Benchmark for C4H10Cl4S2Te (P21)

Volume
- calculated, r2SCAN+rVV10: 14.27 Å³/atom
- experiment: 14.54 Å³/atom (120 K, diffraction)